{"formula": "Ta2AlC MAX phase", "sg": "P63/mmc", "case": "-2.4% biaxial strain in the (10-10) plane", "xc": "SCAN+rVV10", "volume [Å³ per atom]": 14}
{"formula": "BaLaSn₂O₆", "sg": "#225", "xc": "OFR2", "volume [Å³ per atom]": 14}
{"formula": "Pt₂PdAu₃", "sg": "#164", "xc": "EAM (force field)", "volume [Å³ per atom]": 16}
{"formula": "MgHg₂Zn₂S₅", "sg": "#44", "xc": "PET-OMAD-S (machine-learned potential)", "volume [Å³ per atom]": 22}
{"formula": "ordered Sn₁.₅Si₁.₅Pb", "sg": "#156", "case": "(101̄0)-plane biaxial strain: -0.5%", "xc": "DFT-r2SCAN", "volume [Å³ per atom]": 30}
{"formula": "ZrS₂", "sg": "#227", "xc": "GFN1-xTB (tight binding)", "volume [Å³ per atom]": 25}
{"formula": "Sn₂CuIn", "sg": "#123", "xc": "DFT (LDA)", "volume [Å³ per atom]": 21}
{"formula": "SrHN", "sg": "#107", "xc": "OFR2", "volume [Å³ per atom]": 14}
{"formula": "Sc₆Li₂CdGa₃", "sg": "#71", "xc": "DFT-PBEsol", "volume [Å³ per atom]": 19}
{"formula": "Al₃B₂P₃As₂", "sg": "#160", "case": "(0001)-plane biaxial strain: +1.5%", "xc": "DFT-HSE06", "volume [Å³ per atom]": 18}
{"formula": "KLiTl₂O₂", "sg": "#8", "xc": "DFT-HSE06", "volume [Å³ per atom]": 22}
{"formula": "calcite-type ZnCO₃", "case": "(112̄0)-plane biaxial strain: -2%", "xc": "PET-MAD-S 1.6 (machine-learned potential)", "volume [Å³ per atom]": 9, "observed": "unstrained ZnCO3 (R-3c): volume 9.39 Å³/atom (diffraction)"}